Computed values

We ran HSE06 on CaPbSeS (P4mm) and found that its average volume per atom is 26.5 A^3/atom.

We ran PET-OMAD-S (machine-learned potential) on KNbS3 (Amm2) (under uniaxial strain of -1.2% in the [001] direction) and found that its energy relative to the unstrained structure is 0.412 meV atom⁻¹ and its uniaxial tensile stress (negative in compression) is -0.476 GPa.

We ran PBEsol on Hf5TaGeC3 (P3m1) and found that its electronic density of states near the Fermi level (within about 0.2 eV) is 0.491 states/eV per atom.

We ran evGW@r²SCAN on ordered ZnS0.2Te0.8 (Imm2) and found that its calculated band gap E_g is 2.51 eV.

When Cu4AsN7 (R3) is calculated with r2SCAN, the average volume per atom is 11.2 A^3/atom.

We ran PET-OMat-S (machine-learned potential) on Ti3Ni4 (I4/mmm) (remark: without LO-TO splitting) and found that its highest optical phonon frequency at Γ is 268 1/cm.

We ran AM05 on beta-Nb2C (at p = 3 GPa) and found that its electronic density of states near the Fermi level (within about 0.2 eV) is 0.440 states/eV per atom.

We ran SevenNet-l3i5 (machine-learned potential) on ordered PbS0.5Te0.5 (R3m) (+1% biaxial strain in (0001), no Poisson relaxation) and found that its energy relative to the unstrained structure is 1.812 meV atom⁻¹ and its ⟨σ_∥⟩ (tension positive) is 0.917 GPa.

When Ti3Pt4Bi4 (I-42m) is calculated with SCAN0, the calculated band gap E_g is 1.65 eV.

We ran HSE06 on WHf2O6 (C2) (remark: doubtful: it includes the strain energy of another functional's geometry) and found that its heat of formation is -2.63 eV/atom.

When Os6BSi2 (P-62m) is calculated with r2SCAN (remark: doubtful: the cell is unstable against strain in DFT), the stiffness matrix element C11 is 364.8 GPa, the stiffness matrix element C12 is 440.7 GPa, the stiffness matrix element C13 is 214.1 GPa, the stiffness matrix element C33 is 637.6 GPa and the stiffness matrix element C44 is 164.7 GPa.

When HfMoVTe6 (P3m1) is calculated with rev-vdW-DF2, the ρ_calc is 7.652 g/cm^3, the average nearest-neighbor distance is 2.777 Å, the unit-cell edge length a is 3.725 Å, the lattice parameter c is 19.70 Å and the average distance from the Mo site to its 6 nearest neighbors is 2.767 Å.

When Rb2MgCaF6 (Fm-3m) is calculated with HSE06+BSE, the binding energy E_bind of the lowest momentum-direct exciton is 1.413 eV and the refractive index n at 589 nm with electron-hole interaction is 1.524.

We ran r²SCAN+D3(BJ) on SeO2 (Pmc21) (biaxially strained by -1.5% in the (100) plane) and found that its calculated band gap E_g is 4.05 eV.

We ran r2SCAN on FeGe2 (I4/mcm) (-1.5% uniaxial strain along [001]) and found that its average volume per atom is 14.2 A^3/atom.

When BaSrSb2O6 (Cm) (on the lattice of BaSrBi2O6) is calculated with HSE06, the calculated direct gap E_g,dir is 2.636 eV and the median photon energy hν for optical transitions is 6.680 eV.

We ran PBEsol on CsCl-type NiMn (biaxially strained by +1% in the (001) plane) and found that its orbital moment m_orb of the most strongly magnetic element is 0.010 μB, its energy relative to the unstrained structure is -0.515 meV atom⁻¹ and its ⟨σ_∥⟩ (tension positive) is 0.258 GPa.

When HfFe2Al (Fm-3m) is calculated with rVV10, the net magnetic moment μ is 0.23 Bohr magnetons per atom.

We ran MS2 on WSi (P213) (remark: doubtful: it includes the strain energy of another functional's geometry) and found that its heat of formation is -0.09 eV/atom.

We ran r2SCAN on HfNb2N (P4/nmm) and found that its wavenumber of the lowest-lying optical phonon at the Brillouin zone centre (negative if imaginary) is 69.84 1/cm.

When CdMnGe (P4/nmm) (using the CdMnSi cell parameters) is calculated with PBEsol, the electronic density of states near the Fermi level (within about 0.4 eV) is 0.455 states/eV per atom.

When ScCrB4 (Cmmm) is calculated with PET-OMat-S (machine-learned potential), the heat of formation is -0.70 eV/atom.

We ran PBEsol on Zr2FeSi3 (P63/mmc) and found that its average volume per atom is 14.3 A^3/atom.

When LiInO2 (R-3m) is calculated with r2SCAN, the heat of formation is -1.86 eV/atom.

When ScIn3S6 (R-3) (+1% biaxial strain in (10-10), no Poisson relaxation) is calculated with r2SCAN, the average nearest-neighbor distance is 2.578 Å, the minimum first-shell distance around Sc is 2.582 Å and the maximum first-shell Sc–neighbour separation r_max is 2.632 Å.

When ordered Cs0.75Na0.25Te (Immm) (under uniaxial strain of +1.6% in the [001] direction) is calculated with B1WC, the calculated direct gap E_g,dir is 1.672 eV.

We ran MACE-MPA-0 (machine-learned potential) on K3Na2AuO2Te (P-4m2) (biaxially strained by -1% in the (001) plane) and found that its energy relative to the unstrained structure is 0.882 meV atom⁻¹ and its ⟨σ_∥⟩ (tension positive) is -0.523 GPa.

We ran r²SCAN+rVV10 on HfPd2Se6 (C2/m) (+2% biaxial strain in (010), no Poisson relaxation) and found that its energy relative to the unstrained structure is 4.244 meV atom⁻¹ and its ⟨σ_∥⟩ (tension positive) is 1.407 GPa.

When BaAs3 (P21/c) (using the BaP3 cell parameters) is calculated with r2SCAN, the average electron effective mass is 0.60 m₀.

When rock-salt ZrN (Fm-3m) is calculated with rev-vdW-DF2, the stiffness matrix element C44 is 121.7 GPa, the ν_H is 0.250, the polycrystalline longitudinal sound velocity is 8.040 km s⁻¹, the polycrystalline shear wave velocity is 4.641 km s⁻¹ and the Debye temperature derived from elastic moduli is 669.9 K. When ZrN (Fm-3m) is measured, the C44 is 138 GPa (295 K, neutron scattering), the Poisson's ratio is 0.25 and the Debye temperature is 515 K (calorimetric).

We ran LDA+U on K2MnF5 (P4/mmm) (remark: not the ground state; doubtful) and found that its hole effective mass (harmonic mean over directions) is 1.445 m₀.

When PbLi4P2 (Cmmm) is calculated with LDA, the average volume per atom is 17.2 A^3/atom.